DFT results

trigonal Al₃CuNi in P3m1 by SevenNet-0 (machine-learned potential) => volume 14.4 Å³ per atom
orthorhombic ordered W₀.₇₅Mo₀.₂₅Se₂ in Imm2, -1.5% biaxial strain in the (010) plane by PBE+D3(BJ) => volume 19.4 Å³ per atom
RuCrCN in P63mc by AM05 => volume 8.9 Å³ per atom
tetragonal C₃Si₇ in I4̄m2 by PBEsol => volume 14.5 Å³ per atom
tetragonal ordered Ti₀.₅Zr₀.₅C in P4/mmm by PBE => volume 11.7 Å³ per atom
cubic AuMn in Pm3̄m by PBE (remark: not the ground state) => volume 16.6 Å³ per atom
hexagonal Hf₅Sc in P6̄2m by SevenNet-0 (machine-learned potential) => volume 22.7 Å³ per atom
tetragonal AlBi₂O₆Sc in P4/mmm by PET-OMAD-S (machine-learned potential) => volume 11.8 Å³ per atom
monoclinic Cd₂SSe₂Zn in Cm by r²SCAN => volume 25.6 Å³ per atom
GeBi2SeTe3 in Imm2, at 3 GPa by AM05 => volume 30.2 Å³ per atom
tetragonal FeMn₂Ni in P4mm, +4.5% uniaxial strain along [100] by MEAM (force field) => volume 12.1 Å³ per atom
trigonal Hf₂N₃Nb in P3̄m1 by PBEsol => volume 11.0 Å³ per atom
orthorhombic NbSi₈Ti₂V in Amm2 by PBE => volume 14.3 Å³ per atom
wurtzite zinc telluride in P6₃mc by PBE => volume 29.9 Å³ per atom; vs observed: volume = 27.59 Å³/atom (diffraction)
orthorhombic GeO₈SiSn₂ in Cmmm, +1.2% uniaxial strain along [001] by rigid-ion Morse (force field) => volume 10.4 Å³ per atom
cubic Al₁₂W in Im3̄ by PBE => volume 16.8 Å³ per atom
monoclinic Ir₃O₈Rh in P2/m by vdW-DF2 => volume 11.6 Å³ per atom
monoclinic silica in C2/c by PBEsol => volume 15.2 Å³ per atom; vs observed: volume = 17.22 Å³/atom (diffraction)
hexagonal PbSb in P6̄m2 by LAK => volume 32.1 Å³ per atom
orthorhombic Co₃NiSi₈ in Cmmm by MACE-MPA-0 (machine-learned potential) => volume 13.0 Å³ per atom
orthorhombic AuHgPb₈ in C222 by AM05 => volume 29.2 Å³ per atom
monoclinic Mo₂SSe₇W₂ in Pm by GFN1-xTB (tight binding) (remark: doubtful: it relaxed to a cell whose proportions differ from the given one's by over 8%) => volume 19.1 Å³ per atom
tetragonal BaNb₂O₆Pb in P4mm, +2% biaxial strain in the (001) plane by CHGNet 0.3.0 (machine-learned potential) => volume 14.5 Å³ per atom
Y2ScAlO6 in P4/mmm by MACE-MPA-0 (machine-learned potential) => volume 11.6 Å³ per atom